First-principles data

When GaCu2Sr in C2/m is calculated with DFT (LDA), the calculated Eg is 0.00 eV.
When AlSrNaH6 in F-43m is calculated with PET-MAD-S 1.6 (machine-learned potential), the softest optical mode frequency at q = 0 (negative if unstable) is -67.50 cm⁻¹.
When Ge3Si2C in P3m1 (+0.5% biaxial strain in the (10-10) plane) is calculated with GFN1-xTB (tight binding), the calculated Eg is 0.00 eV.
We ran hybrid DFT (HSE06) on AgPt3 in C2/m and found that its mean atomic volume is 15.6 Å3/atom. Measurements on AgPt3 (Pm-3m) find a volume of 14.83 Å³/atom (diffraction).
When CsAuF6 in R-3 (-1% biaxial strain in the (10-10) plane) is calculated with GAM, the calculated min. direct gap is 2.330 eV.
When ordered Cs0.5Rb0.5Li2Bi in Pmm2 is calculated with mBJ, the calculated Eg is 1.24 eV.
When Sc4SiSe3 in I4/mmm is calculated with DFT (r2SCAN), the lattice parameter a is 5.449 Å, the cell length c is 11.01 Å, the density is 4.518 g/cm3, the mean nearest-neighbor separation is 2.683 Å, the shortest bond length from Si to its first coordination sphere is 2.612 Å and the maximum distance from Si to its first-shell neighbors is 2.724 Å.
We ran HISS on Mg3LiKO4 in Cm and found that its calculated Eg is 6.11 eV.
When Pt3YP in P4mm (-3% biaxial strain in the (001) plane) is calculated with r²SCAN+SOC, the mean atomic volume is 16.7 Å3/atom.
We ran hybrid DFT (HSE06) on V3TaN4 in Cmm2 and found that its calculated Eg is 0.00 eV.
When Zr2TaS6 in P-3m1 (on the lattice of TaZr2Se6) is calculated with rVV10 (remark: without LO-TO splitting), the highest Γ-point phonon frequency is 322 cm⁻¹.
We ran rVV10 on SiSeSF5 in Cm (remark: doubtful: the cell and its end members may not have kept one structure) and found that its energy relative to the composition-weighted average of SiSe2F5 and SiS2F5 in their C2/m forms is -8.384 meV atom⁻¹.
We ran DFT (PBEsol) on ordered Ga0.4Al0.6 in R-3m and found that its intrinsic resistivity at 300 K is 5.2 μΩ·cm.
We ran MS-PBEl on CsYO2 in P6_3/mmc and found that its calculated min. direct gap is 1.801 eV.
We ran DFT (PBEsol) on AlSnCsF6 in P1 and found that its conduction-band effective mass is 0.97 m_0.
We ran DFT (PBEsol) on AgZn3InS5 in P1 (at 1 GPa) and found that its mean atomic volume is 20.7 Å3/atom.
When thorium nitride fluoride in R-3m (+2.25% biaxial strain in the (0001) plane) is calculated with DFT (PBEsol), the energy relative to the unstrained structure is 13.01 meV atom⁻¹ and the half-trace of the in-plane stress tensor (compression negative) is 5.826 GPa.
When LiAu3 in P4/mmm is calculated with DFT (LDA), the DOS within ~0.2 eV of EF is 0.273 states/eV per atom.
We ran hybrid DFT (HSE06) on Hg2Mn5S6Se in Imm2 (remark: not the ground state) and found that its density is 4.644 g/cm3, its mean nearest-neighbor separation is 2.490 Å, its lattice parameter a is 4.103 Å, its b lattice parameter is 4.103 Å, its cell length c is 40.24 Å and its average nearest-neighbor distance at the 4-coordinate Mn site is 2.476 Å.
When AlPd2Zr2Sb in I-42d is calculated with PET-OMat-S (machine-learned potential), the mean atomic volume is 20.9 Å3/atom.
We ran Stillinger-Weber (force field) on ZnHg3TeSe3 in Cm and found that its VRH shear modulus G is 20.41 GPa, its modulus of elasticity (Hill average) is 54.37 GPa, its Poisson's ratio νH in the Hill approximation is 0.332, its vL (polycrystal) is 3.261 km/s, its polycrystalline transverse sound velocity is 1.635 km/s and its elastic Debye temperature θD is 179.7 K.
When ThCr2Si2-type Ni2LaAs2 (-0.75% biaxial strain in the (001) plane) is calculated with r²SCAN-L, the mean atomic volume is 17.5 Å3/atom.
We ran DFT (PBEsol) on Cs2GeCl5I in I4mm (+1.5% biaxial strain in the (110) plane, other dimensions held) and found that its softest optical mode frequency at q = 0 (negative if unstable) is 29.63 cm⁻¹.
We ran HISS on NiZr3O in Cmcm (+1% biaxial strain in the (001) plane) and found that its DOS within ~0.2 eV of EF is 0.442 states/eV per atom, its energy relative to the unstrained structure is 3.326 meV atom⁻¹ and its half-trace of the in-plane stress tensor (compression negative) is 3.385 GPa.
We ran LAK on SnLi2Se3 in Imm2 (remark: doubtful) and found that its conduction-band effective mass is 0.30 m_0.
We ran AM05 on MgCd3Hg2S6 in P3m1 and found that its calculated Eg is 0.48 eV.
When MgP4O8 in P-1 is calculated with SCAN0, the calculated min. direct gap is 2.835 eV.
When Al2ScN3 in I-4m2 (+2% uniaxial strain along [001]) is calculated with DD-RSH-CAM, the calculated min. direct gap is 4.259 eV.
We ran DFT (PBEsol) on Zr3BN in R32 and found that its mean atomic volume is 15.1 Å3/atom.
We ran DFT (r2SCAN) on GaBiS3 in P2_1/m and found that its conduction-band effective mass is 0.45 m_0.
We ran hybrid DFT (HSE06) on ordered GaP0.2As0.8 in I-4m2 (+1.6% biaxial strain in the (001) plane) and found that its mean atomic volume is 22.8 Å3/atom.
When anhydrous magnesium sulfate in Cmcm (at 5 GPa) is calculated with hybrid DFT (HSE06), the calculated min. direct gap is 8.304 eV.